Simulation summary

With optPBE-vdW, we obtain for K2Zn3O4 [C2/c] a calculated maximum gap around the Fermi energy of 1.590 eV and a calculated energy of the lowest unoccupied state relative to the highest occupied state of 1.590 eV.
Experimentally, undoped Sc2S3 (Fddd) has a band gap of 2.8 eV. With HSE, we obtain for Co at the Sc position (Co_Sc) (site 2 of 2) in scandium(III) sulfide [Fddd] (1 in 16) a calculated maximum gap around the Fermi energy of 1.663 eV and a calculated energy of the lowest unoccupied state relative to the highest occupied state of 1.663 eV.
With r2SCAN+rVV10, we obtain for RuSbP [Pmn21] a calculated maximum gap around the Fermi energy of 0.276 eV and a calculated energy of the lowest unoccupied state relative to the highest occupied state of 0.276 eV.
With DSH, we obtain for CZTS [I-4] a calculated maximum gap around the Fermi energy of 1.684 eV and a calculated energy of the lowest unoccupied state relative to the highest occupied state of 1.684 eV.
Calculations on Cl substituting for S (site 4 of 6) in ScSb3S6 [P21/m] (1 in 24) with optB88-vdW yield a calculated maximum gap around the Fermi energy of 0.620 eV and a calculated energy of the lowest unoccupied state relative to the highest occupied state of 0.000 eV.
Calculations on a neutral O monovacancy (V_O) (2-fold site) in potassium lithium sulfate [P63] (42-atom cell) with SCAN+rVV10 yield a calculated maximum gap around the Fermi energy of 4.927 eV and a calculated energy of the lowest unoccupied state relative to the highest occupied state of 4.927 eV.
Calculations on a neutral Pb monovacancy (V_Pb) (next to 3 S and 3 Se) in SnPb7S6Se2 [P-1] (32-atom cell) with BLYP yield a calculated maximum gap around the Fermi energy of 0.583 eV and a calculated energy of the lowest unoccupied state relative to the highest occupied state of 0.583 eV.
Calculations on a neutral Pb antisite on the Cd site (Pb_Cd) in a sheet of CdPb3SSe3 (32-atom cell) with HSE yield a calculated maximum gap around the Fermi energy of 1.819 eV and a calculated energy of the lowest unoccupied state relative to the highest occupied state of 1.819 eV.
Calculations on S at the N position (S_N) (3-fold site) in MoYN3 [Cmcm] (8.33% S) with HSE yield a calculated maximum gap around the Fermi energy of 1.195 eV and a calculated energy of the lowest unoccupied state relative to the highest occupied state of 0.000 eV.
Experiment gives undoped Cs3Bi2Br9 (layered vacancy-ordered triple perovskite, P-3m1) an optical gap of 2.58 eV (powder, 300 K, diffuse reflectance). With HSEsol, we obtain for Cl at the Br position (Cl_Br) (next to 1 Bi) in trigonal cesium bismuth bromide (1 in 18) (remark: doubtful: the cells may differ in a second way, such as a distortion that only some of them made, so their differences needn't come from the stated change) a calculated maximum gap around the Fermi energy of 3.300 eV and a calculated energy of the lowest unoccupied state relative to the highest occupied state of 3.300 eV.
Calculations on C at the N position (C_N) in tetragonal ADA (H6AsNO4) (1 in 4) with EV93 (remark: doubtful: the cell's symmetry or starting geometry may have kept it from a lower structure) yield a calculated maximum gap around the Fermi energy of 4.368 eV and a calculated energy of the lowest unoccupied state relative to the highest occupied state of 0.000 eV.
Calculations on InSc4YN6 [P-3m1] with GW (G0W0@r2SCAN) yield a calculated maximum gap around the Fermi energy of 1.141 eV and a calculated energy of the lowest unoccupied state relative to the highest occupied state of 1.141 eV.
With DD-RSH-CAM, we obtain for Si5C3 [I-42m] a calculated maximum gap around the Fermi energy of 0.851 eV and a calculated energy of the lowest unoccupied state relative to the highest occupied state of 0.851 eV.
With HSE, we obtain for Al2Ga5ScN8 [Cm] a calculated maximum gap around the Fermi energy of 3.683 eV and a calculated energy of the lowest unoccupied state relative to the highest occupied state of 3.683 eV.
Calculations on Hf2InCuO6 [R3] with HSE06+D3(BJ) yield a calculated maximum gap around the Fermi energy of 2.909 eV and a calculated energy of the lowest unoccupied state relative to the highest occupied state of 2.909 eV.
Calculations on a neutral Te-on-Se antisite (site 2 of 2) in Ge5S2Se2Te [Cm] (30-atom cell) with HSE12s yield a calculated maximum gap around the Fermi energy of 0.340 eV and a calculated energy of the lowest unoccupied state relative to the highest occupied state of 0.340 eV.
With HSE, we obtain for Al substituting for In in In2GaAsSb2 [I-4m2] (1 in 10) a calculated maximum gap around the Fermi energy of 0.282 eV and a calculated energy of the lowest unoccupied state relative to the highest occupied state of 0.282 eV.
With r²SCAN, we obtain for C at the O position (C_O) (site 1 of 4) in orthorhombic lanthanum tantalate (6.25% C) a calculated maximum gap around the Fermi energy of 1.509 eV and a calculated energy of the lowest unoccupied state relative to the highest occupied state of 1.509 eV.
In experiments on undoped BeTe (F-43m), the band gap is 2.8 eV. With r2SCAN+rVV10, we obtain for Ru at the Be position (Ru_Be) in B3 beryllium telluride (1 in 27) a calculated maximum gap around the Fermi energy of 0.468 eV and a calculated energy of the lowest unoccupied state relative to the highest occupied state of 0.000 eV.
With TM, we obtain for Ga at the Zn position (Ga_Zn) in ZnPdF6 [R-3] (1 in 4) a calculated maximum gap around the Fermi energy of 0.995 eV and a calculated energy of the lowest unoccupied state relative to the highest occupied state of 0.000 eV.
Calculations on a neutral Cl monovacancy (V_Cl) in CsClF2 [C2/m] (32-atom cell) with HSE yield a calculated maximum gap around the Fermi energy of 5.360 eV, a calculated energy of the lowest unoccupied state relative to the highest occupied state of 0.105 eV, a net spin magnetization integrated over the cell of 1 μB and a largest local magnetic moment (spin contribution) of 0.440 μB.
With HSE06+SOC, we obtain for the neutral H interstitial (H_i) in PbCs2Cl2At2 [I4/mmm] (35-atom cell) (remark: doubtful: the k-points may have missed a band edge, or a crossing of bands) a calculated maximum gap around the Fermi energy of 2.443 eV and a calculated energy of the lowest unoccupied state relative to the highest occupied state of 2.443 eV.
Experiment gives undoped Ga2Na2GeS6 (Fdd2) a band gap of 3.1 eV. With HSE, we obtain for a neutral S monovacancy (V_S) (site 3 of 3) in Ga2Na2GeS6 [Fdd2] (44-atom cell) a calculated maximum gap around the Fermi energy of 3.247 eV and a calculated energy of the lowest unoccupied state relative to the highest occupied state of 3.247 eV.
Calculations on Pb at the Sb position (Pb_Sb) in Tl2ScSbTe4 [P2/m] (1 in 4) with r²SCAN yield a calculated maximum gap around the Fermi energy of 0.450 eV and a calculated energy of the lowest unoccupied state relative to the highest occupied state of 0.000 eV.
When WO3 (P21/c) is measured, the band gap is 2.8 eV (n-type). Calculations on Re substituting for W in WO3 [Pm-3m] (11.1% Re) with PBE0 (remark: doubtful: the cells may differ in a second way, such as a distortion that only some of them made, so their differences needn't come from the stated change) yield a calculated maximum gap around the Fermi energy of 1.793 eV.
Calculations on a neutral Ga antisite on the Tl site (Ga_Tl) (site 1 of 2) in GaTl2YI6 [R3] (30-atom cell) with vdW-DF-cx yield a calculated maximum gap around the Fermi energy of 2.457 eV and a calculated energy of the lowest unoccupied state relative to the highest occupied state of 2.457 eV.
In the lab, BaTiO3 (tetragonal, P4mm) shows a band gap of 3.3 eV. With PBE0, we obtain for BTO [Pm] a calculated maximum gap around the Fermi energy of 3.976 eV and a calculated energy of the lowest unoccupied state relative to the highest occupied state of 3.976 eV.
With r²SCAN, we obtain for C at the O position (C_O) (next to 3 Al and 1 Ti) in beta-aluminum titanate [Cmcm] (1 in 30) a calculated maximum gap around the Fermi energy of 1.860 eV and a calculated energy of the lowest unoccupied state relative to the highest occupied state of 1.860 eV.
With DD-RSH-CAM, we obtain for W substituting for Mo in H2MoO3Cl2 [Pmn21] (1 in 4) a calculated maximum gap around the Fermi energy of 4.401 eV and a calculated energy of the lowest unoccupied state relative to the highest occupied state of 4.401 eV.
With HSE, we obtain for a 2D form of tungsten diselenide a calculated maximum gap around the Fermi energy of 1.948 eV and a calculated energy of the lowest unoccupied state relative to the highest occupied state of 1.948 eV.
With HSE, we obtain for a neutral Cd antisite on the Pb site (Cd_Pb) (site 4 of 4) in CdPb4Se2Te3 [Cm] (30-atom cell) a calculated maximum gap around the Fermi energy of 1.117 eV and a calculated energy of the lowest unoccupied state relative to the highest occupied state of 1.117 eV.
Measurements on undoped SiC (15R, R3m) find a band gap of 3.0 eV (indirect). Calculations on W at the Si position (W_Si) (site 4 of 5) in 15R-silicon carbide (1 in 35) with r²SCAN yield a calculated maximum gap around the Fermi energy of 1.381 eV and a calculated energy of the lowest unoccupied state relative to the highest occupied state of 0.711 eV.